PBE+U predicts that HgMn5O8 (space group F-43m, #216) has a formation energy per atom of -1.76 eV atom⁻¹. MACE-MPA-0 (machine-learned potential) gives EuPdCdCu (space group F-43m, #216) a formation energy per atom of -0.28 eV atom⁻¹. RPBE predicts that Co2Pd2GeSi3 (space group Pm, #6) has a formation energy per atom of -0.41 eV atom⁻¹. MACE-MPA-0+D3(BJ) (machine-learned potential) gives InGa2As3 (space group C222, #21) a formation energy per atom of -0.25 eV atom⁻¹. SevenNet-0 (machine-learned potential) gives ScTaO4 (space group Cmmm, #65) a formation energy per atom of -3.20 eV atom⁻¹. DFT-PBEsol predicts that BaSrHf2O6 (space group Pmm2, #25) has a formation energy per atom of -3.47 eV atom⁻¹. AM05 predicts that VMnZn6 (space group P4/mmm, #123) (remark: doubtful: it includes the strain energy of another functional's geometry) has a formation energy per atom of -0.04 eV atom⁻¹. PET-MAD-S 1.6 (machine-learned potential) predicts that CuSbS2 (space group Pmn21) (remark: doubtful: it includes the strain energy of another functional's geometry) has a formation energy per atom of -0.26 eV atom⁻¹. In the lab, CuSbS2 (Pnma) shows a formation enthalpy of -126.9 kJ/mol (powder, 298 K, EMF with a Cu+ solid electrolyte). DFT-r2SCAN gives Zn6STe5 (space group P-4m2, #115) a formation energy per atom of -0.61 eV atom⁻¹. DFT-PBE gives AuGa8Sb (space group C222, #21) a formation energy per atom of -0.04 eV atom⁻¹. DFT-PBE gives Hg3B2Ge3C2 (space group P-6m2, #187) a formation energy per atom of 1.01 eV atom⁻¹. DFT-r2SCAN gives CdP2 (space group Pna21) a formation energy per atom of -0.20 eV atom⁻¹.